Computed values

| Compound | Space group | Case | Method | WF [eV] | lab value |
|---|---|---|---|---|---|
| BiCu$_{3}$O$_{6}$ (021) surface | Cmmm | - | r2SCAN | 5.60 | - |
| NbMo$_{4}$ (40$\bar{1}$) surface | C2/m | - | r2SCAN | 4.48 | - |
| Cu8In | I4/mmm | (211) surface | r2SCAN | 4.39 | - |
| TbAl2Ge2 | P-3m1 | (10-12) surface | r²SCAN+rVV10 | 4.24 | - |
| Hf$_{5}$Sn$_{3}$C (11$\bar{2}$0) surface | P6$_{3}$/mcm | - | r2SCAN | 4.47 | - |
| YB$_{4}$ (yttrium tetraboride) | P4/mbm | (211) face | r2SCAN | 4.28 | YB4 (phase not stated): work function 3.45 eV (1890 K, effective work function, approximate, thermionic emission) |
| Ru$_{2}$Al$_{3}$ (02$\bar{2}$1) surface | P$\bar{3}$m1 | - | r2SCAN | 4.44 | - |
| Sc4SbTe4 | C2/m | (101) surface | r²SCAN+rVV10 | 4.06 | - |
| TiMoB (150) surface | Cmcm | - | r2SCAN | 4.63 | - |
| B2 AgCd (210) surface | - | - | r2SCAN | 4.08 | - |
| LiZr$_{2}$Sb$_{3}$ (001) surface | P$\bar{4}$m2 | - | r²SCAN+rVV10 | 4.50 | - |
| B19 WIr (001) surface | Pmma | - | r2SCAN | 5.11 | - |
| GdPt$_{3}$Si (110) surface | P4mm | - | r²SCAN+rVV10 | 4.27 | - |
| Er3TlN | Pm-3m | (211) surface | r2SCAN | 2.95 | - |
| K4Nb3O10 | I4/mmm | (001) surface | r2SCAN | 4.38 | - |
| ZrRhCu$_{2}$ (112) surface | I4/mmm | - | r²SCAN+rVV10 | 4.54 | - |
| SrCu$_{3}$Si$_{2}$ (101) surface | C2/m | - | r2SCAN | 3.83 | - |
| Ti4N | C2/m | (111) surface | r2SCAN | 4.02 | - |
| Y$_{3}$CuO (001) surface | Cmcm | - | r2SCAN | 2.83 | - |
| Ba$_{4}$Nb$_{25}$O$_{40}$ (001) surface | P2/m | - | r2SCAN | 4.37 | - |
| Hf$_{6}$Zr$_{3}$N (130) surface | Cmc2$_{1}$ | - | r2SCAN | 3.14 | - |
| Ag$_{3}$ZnIn (201) surface | P$\bar{1}$ | - | r2SCAN | 4.46 | - |
| Mg$_{2}$Pd$_{3}$Au (103) surface | P4/mmm | - | r2SCAN | 4.33 | - |
| BiThTe (111) surface | P4/nmm | - | r²SCAN+rVV10 | 3.44 | - |
| PdCu$_{5}$Al$_{2}$ (201) surface | Pbam | - | r2SCAN | 4.84 | - |
| CaNiIn3 | Pnma | (010) surface, no spin | r2SCAN | 3.93 | - |
| 1T-VSe2 | P-3m1 | (0001) surface | r²SCAN+rVV10 | 5.40 | VSe2 (P-3m1): work function 5 eV (film, 1 layer, 300 K, synchrotron photoemission) |
| Ti$_{6}$ON (10$\bar{1}$0) surface | P$\bar{3}$1c | - | r2SCAN | 3.29 | - |
| Sr$_{2}$Sc$_{2}$Sn$_{2}$O (001) surface | I4/mmm | - | r²SCAN+rVV10 | 2.45 | - |
| TaGe (100) surface | P2$_{1}$3 | - | r2SCAN | 4.22 | - |
| BaRh$_{2}$Ga$_{3}$ (100) surface | Cmcm | - | r2SCAN | 2.35 | - |
| Mg$_{3}$Ag$_{4}$ (107) surface | I4/mmm | - | r2SCAN | 4.10 | - |